DFT results

Calculations on AlB₃N₄ in P-43m (under uniaxial strain of +1.5% in the [111] direction) with GW (G₀W₀@PBEsol) yield a calculated direct gap E_g,dir of 5.049 eV. Calculations on erniggliite (Tl₂As₂SnS₆) with DFT-PBE yield a direction-averaged hole mass m_h (harmonic mean) of 1.127 m0. Calculations on sodium niobium oxide (NaNbO₃) in Pnma with CHGNet 0.3.0 (machine-learned potential) yield a relative energy E_rel (reference: Pm-3m structure) of -17.62 meV atom⁻¹. With r2SCAN+D4, we obtain for a sheet of BiSbSe3 an effective mass of electrons of 0.13 m0. Calculations on ZrMoCN in P3m1 with DFT (LDA) yield an E_form of -0.93 eV/atom. Calculations on Ge₃Si₅C₅Sn₃ in P3m1 with revTPSS yield a DOS within ~0.4 eV of E_F of 0.165 states/eV per atom. With rev-vdW-DF2, we obtain for boron nitride (BN) in P-6m2 (ε_biax = +3% in the (0001) plane, all other strains zero) a ⟨d_NN⟩ of 1.493 Å, a minimum distance from N to its nearest neighbors of 1.493 Å and a longest N–X distance (X = first-shell neighbor) of 1.493 Å. Calculations on a 2D form of antimony(III) telluride (Sb₂Te₃) with MACE-MPA-0+D3(BJ) (machine-learned potential) (remark: without LO-TO splitting) yield a highest-frequency Γ mode without LO–TO splitting of 179 cm⁻¹. With PET-OMAD-S (machine-learned potential), we obtain for ordered Sn₂.₅Ge₁.₅C in I-4m2 an E_form of 0.48 eV/atom. Calculations on yttria (Y₂O₃) in R-3c ((11-20) plane strained biaxially by -0.8%) with DFT-PBE yield a strain energy E_s of 1.409 meV atom⁻¹ and an average in-plane stress (σ_xx + σ_yy)/2 (tensile > 0) of -1.750 GPa. With DFT-PBE, we obtain for the nickel indium antimonide Ni₂InSb in Immm an average volume per atom of 16.5 A^3/atom. Calculations on GaSc3O6 in R3 with DFT (LDA) yield a mass density of 4.620 g/cm³, a ⟨d_NN⟩ of 1.993 Å, an a of 5.200 Å, a unit cell dimension c of 13.84 Å and a mean distance between the scandium site and the 6 closest atoms of 2.101 Å. Calculations on hcp ruthenium metal with DFT-PBEsol yield a θ_D from elastic constants of 578.0 K. Measurements on it find a Debye temperature of 600 K (hexagonal, approximate). Calculations on In₂Cu₂SSe₃ in C2 with DFT-PBE yield an E_form of -0.46 eV/atom. With DFT-PBE, we obtain for the barium strontium zirconium oxide Ba₂SrZr₃O₉ in P4/mmm a lowest zone-center optical phonon frequency (negative if imaginary) of -42.83 cm⁻¹. Calculations on the potassium silver vanadium sulfide K₂AgVS₄ in Fddd with DFT-PBE yield an E_form of -1.04 eV/atom. Calculations on Ba7FePt2O12 in R32 with PBE+U yield an a of 10.28 Å and a unit cell dimension c of 12.20 Å. With DFT-r2SCAN, we obtain for ordered W₀.₅Mo₀.₅O₃ in P4cc ((100) plane strained biaxially by -1.5%) an average volume per atom of 13.2 A^3/atom. Calculations on the lanthanum gallium scandium oxide LaGaSc₂O₆ in R3 ((10-10) plane strained biaxially by -3.6%) with r2SCAN0 yield a calculated direct gap E_g,dir of 7.172 eV. Calculations on wurtzite indium(III) antimonide in P6₃mc with DFT-r2SCAN yield an average volume per atom of 35.2 A^3/atom. Experimentally, InSb (F-43m) has a volume of 33.98 Å³/atom (diffraction). Calculations on Ni₂Cu₃Al₂ intermetallic in R3m ((0001) plane strained biaxially by -2%) with DFT-PBEsol yield an average volume per atom of 11.6 A^3/atom. Calculations on orthorhombic molybdenum digermanide with DFT-PBEsol yield an E_form of -0.25 eV/atom. Calculations on TaCuRhCo intermetallic in Pmmm (at 7.5 GPa) with PET-OMat-S (machine-learned potential) yield an average volume per atom of 13.0 A^3/atom. With MACE-MPA-0 (machine-learned potential), we obtain for NbMo3 in Pm-3n an average volume per atom of 17.0 A^3/atom. Calculations on W in Im-3m with PET-MAD-S 1.6 (machine-learned potential) yield an incompressibility of 234 GPa. When it is measured, the bulk modulus is 308 GPa (bcc). Calculations on the indium aluminum nitride InAl₂N₃ in Cmc2₁ ((001) plane strained biaxially by -1%) with PBE0@PBE yield a calculated bandgap energy of 4.24 eV. Calculations on BaAl2TiO6 in P4/mmm (on the lattice of BaAl2ZrO6) with DFT-PBE yield a ⟨d_NN⟩ of 2.012 Å and a mean distance between the titanium site and the 12 closest atoms of 2.533 Å. Calculations on TiO2 in P3121 (+1.5% uniaxial strain along [0001]) with DFT-PBE yield a strain energy E_s of 0.628 meV atom⁻¹ and a uniaxial tensile stress (negative in compression) of 0.704 GPa. With DFT-PBEsol, we obtain for Ga5ScN6 in P3m1 a direction-averaged hole mass m_h (harmonic mean) of 0.527 m0. Calculations on Ag₃Au intermetallic in Cmmm (lattice parameters set to Ag₃In values) with DFT-PBEsol yield a DOS within ~0.2 eV of E_F of 0.288 states/eV per atom. Calculations on the indium gallium aluminum oxide In₂GaAlO₆ in R3 with PW91 yield an effective mass of electrons of 0.21 m0. Calculations on the magnesium cadmium zinc oxide MgCd₂ZnO₄ in Pm with MACE-MPA-0 (machine-learned potential) yield an average volume per atom of 14.5 A^3/atom.